DFT results

r²SCAN gives the (10-12) surface of W5N8 [P63/mmc] a surface energy per unit area of 1.68 J/m^2.
HSE gives H4Si2C2OF2 [No. 44] a computed energy band gap of 6.60 eV.
r²SCAN+rVV10 gives Ta7S2 [No. 139] a density ρ of 14.20 g cm⁻³, an energy of cohesion of 7.65 eV/atom and a DOS(E_F) of 0.562 per eV per atom.
r²SCAN gives AlIr2O6 [No. 60] a shear modulus G of 106 GPa and a modulus of elasticity of 277 GPa.
r²SCAN predicts that a (310)-oriented ordered Zr0.2Ti0.8N surface [No. 87] has a surface energy per unit area of 1.48 J/m^2.
HSE predicts that Ac3SbP2 [No. 71] has a computed energy band gap of 0.16 eV.
r²SCAN+rVV10 gives a (001)-oriented Cs4Li3TaAs4 surface [No. 121] an IP of 1.28 eV.
HSE gives Hf7TeO16 [No. 7] a computed energy band gap of 4.50 eV.
r²SCANh gives Li4Mg2GeSe2 [No. 119] a computed smallest direct gap of 1.79 eV, a computed band gap with SOC of 1.31 eV, a density ρ of 2.90 g cm⁻³ and an energy above the lowest-energy combination of other phases of 90 meV atom⁻¹.
GGA-PBEsol gives Pr2HoTaN4 [No. 15] a bulk modulus B_0 of 186 GPa.
r²SCAN gives PbY2S4 [No. 63] a computed smallest direct gap of 2.29 eV.
r²SCAN gives La2Pt2O5 [No. 84] a formation energy per atom of -2.38 eV/atom.
r²SCAN gives Na2RhN [No. 71] a net magnetization of 0.00 μB/atom.
HSE predicts that orthorhombic germanium monosulfide has a computed smallest direct gap of 1.71 eV and a computed band gap with SOC of 1.71 eV. In the lab, it shows a smallest direct gap of 1.7 eV (single crystal, 20 K, photoreflectance) and a band gap of 1.8 eV (300 K).
r²SCAN predicts that NaAgScInO4 [No. 11] has a net magnetization of 0.00 μB/atom.
r²SCAN gives niobium(III) oxide (Nb2O3) [No. 2] a V/N of 11.5 A^3/atom.
HSE predicts that barium zincate (BaZnO2) [No. 63] has a net magnetization of 0.00 μB/atom.
GGA-PBEsol predicts that PtReN2 [No. 194] has a bulk modulus B_0 of 339 GPa.
r²SCAN predicts that Ba2Cu2ThS5 [No. 12] has a V/N of 24.0 A^3/atom. In the lab, Ba2Cu2ThS5 (C2/m) shows a volume of 23.49 Å³/atom (100 K, diffraction).
r²SCAN+U predicts that ZnMo2O4 [Fd-3m] has a density ρ of 6.34 g cm⁻³ and an energy above the lowest-energy combination of other phases of -16 meV atom⁻¹.
r²SCAN predicts that In2(CN2)3 [No. 163] has a net magnetization of 0.00 μB/atom.
r²SCAN+U predicts that a neutral O vacancy in Ba2ZnNiO5 [P-62m] (O-rich) has an E_f of 0.97 eV.
r²SCAN gives Sc3V7C8 [No. 166] a bulk modulus B_0 of 221 GPa.
r²SCAN gives Sc3GaAs4 [P-43m] a shear modulus G of 12 GPa and a modulus of elasticity of 35 GPa.